Calculated properties

At the GW (G₀W₀@PBE) level, KInClBr (space group P4mm, #99) shows a theoretical min. direct gap of 4.306 eV.
At the GGA-PBEsol level, NbWAl<sub>10</sub> (space group P312, #149) ((0001)-plane biaxial strain: +0.75%) shows a cell volume per atom of 15.7 Å^3/atom.
According to r²SCAN, W<sub>6</sub>RhPt (space group P4/mmm, #123) ((001)-plane biaxial strain: +2%) has an electronic density of states near the Fermi level (within about 0.2 eV) of 0.871 states/eV per atom, a strain-induced change in total energy of 9.064 meV/atom and an average in-plane stress (σ<sub>xx</sub> + σ<sub>yy</sub>)/2 (tensile > 0) of 4.041 GPa.
According to PBE+D3, Al<sub>4</sub>Te<sub>2</sub>SeS (space group P3m1, #156) has a harmonic mean of the directional hole effective masses of 0.424 mₑ.
According to rigid-ion Morse (force field), rhombohedral BTO ((10-10)-plane biaxial strain: +0.8%) (remark: without LO-TO splitting) has an ω<sub>max</sub>(Γ) of 643 1/cm. When unstrained BaTiO3 (R3m) is measured, the highest zone-centre phonon is 522 cm⁻¹ (single crystal, Raman scattering).
At the GGA-PBE level, WMoO4 (space group P21/c) shows an electronic density of states near the Fermi level (within about 0.4 eV) of 0.303 states/eV per atom.
According to PET-OMAD-S+D3(BJ) (machine-learned potential), trigonal tellurium (space group P3<sub>1</sub>21, #152) (under +3% shear between [1-100] and [0001]) (remark: doubtful: it relaxed to a cell whose proportions differ from the given one's by over 8%) has a strain-induced change in total energy of 2.131 meV/atom and a shear stress σ<sub>s</sub> of 0.782 GPa.
At the GGA-PBEsol level, AgInCr4Se8 (space group F-43m) (-2.25% biaxial strain in the (111) plane) shows a cell volume per atom of 21.0 Å^3/atom.
According to PET-OMat-S (machine-learned potential), MnCoNi (space group P3m1, #156) has a cell volume per atom of 10.6 Å^3/atom.
At the r²SCAN level, orthorhombic cesium lead tribromide (space group Pnma, #62) shows a cell volume per atom of 38.5 Å^3/atom. In experiments on CsPbBr3 (Pnma), the volume is 39.83 Å³/atom (diffraction).
At the GGA-PBE level, Ti<sub>7</sub>NbC<sub>4</sub> (space group R3m, #160) shows a cell length a of 6.129 Å, a length of lattice vector c of 14.95 Å, a theoretical density of 4.875 g/cm³, a mean nearest-neighbor separation of 2.108 Å, a shortest bond length from Ti to its first coordination sphere of 2.093 Å and a longest Ti bond length in the first coordination shell of 2.114 Å.
At the CHGNet 0.3.0 (machine-learned potential) level, La<sub>2</sub>RuAlO<sub>6</sub> (space group P4/mmm, #123) shows an isotropic shear modulus μ (Hill approximation) of 39.46 GPa, a polycrystalline Young's modulus (Hill) of 110.7 GPa, an elastic stiffness coefficient c<sub>11</sub> of 256.8 GPa, an elastic stiffness coefficient c<sub>12</sub> of 175.4 GPa, an elastic stiffness coefficient c<sub>13</sub> of 145.0 GPa and an elastic stiffness coefficient c<sub>33</sub> of 264.2 GPa.
According to GGA-PBE, Ta3Mo2CrN6 (space group C2/m) (-2.25% biaxial strain in the (001) plane) has a cell length a of 14.51 Å, a unit-cell parameter b of 2.836 Å, a length of lattice vector c of 5.761 Å, a theoretical density of 12.20 g/cm³, a mean nearest-neighbor separation of 2.143 Å and a shortest bond length from N to its first coordination sphere of 2.112 Å.
At the r²SCAN level, body-centered cubic vanadium shows an electronic density of states near the Fermi level (within about 0.2 eV) of 1.659 states/eV per atom and a mean magnitude of the group velocity on the Fermi surface of 4.138 10⁵ m/s.
At the r²SCAN level, Cd<sub>2</sub>STe (space group R3m, #160) shows a theoretical min. direct gap of 0.454 eV.
According to WC, AlB<sub>2</sub>P<sub>3</sub> (space group P3m1, #156) (+1% strain applied along the [0001] axis) has a theoretical band gap of 0.00 eV.
At the GGA-PBEsol level, cuprite copper(I) oxide shows a lowest zone-centre optic mode frequency (negative when imaginary) of 64.56 1/cm.
According to GGA-PBEsol, YGa<sub>3</sub> (space group Pm-3m, #221) (keeping the ScGa<sub>3</sub> lattice) has a lowest zone-centre optic mode frequency (negative when imaginary) of 121.8 1/cm.
At the r2SCAN+D3(BJ) level, PbHgS<sub>2</sub> (space group R3m, #160) (remark: doubtful) shows a heat of formation of -0.36 eV per atom.
According to GGA-PBEsol, Sr<sub>2</sub>HfTiO<sub>6</sub> (space group Pmm2, #25) ((001)-plane biaxial strain: -1.5%) has an average electron effective mass of 2.24 mₑ.
At the GGA-PBEsol level, HfCrCN (space group P3m1) shows a cell volume per atom of 10.0 Å^3/atom.
At the PET-OMAD-S (machine-learned potential) level, AuAg<sub>12</sub>In<sub>3</sub> (space group Pmmm, #47) (remark: without LO-TO splitting) shows an ω<sub>max</sub>(Γ) of 161 1/cm.
According to r²SCAN, Ge<sub>2</sub>SbInTe<sub>5</sub> (space group P3m1, #156) (10% unlike-species pairs, P3m1 ordering) (remark: doubtful: it includes the strain energy of another functional's geometry) has a heat of formation of -0.14 eV per atom.
At the MACE-MPA-0 (machine-learned potential) level, Ga<sub>2</sub>Al<sub>2</sub>SbPAs<sub>2</sub> (space group Aem2, #39) ((010)-plane biaxial strain: -4.5%) shows a strain-induced change in total energy of 43.45 meV/atom and an average in-plane stress (σ<sub>xx</sub> + σ<sub>yy</sub>)/2 (tensile > 0) of -6.477 GPa.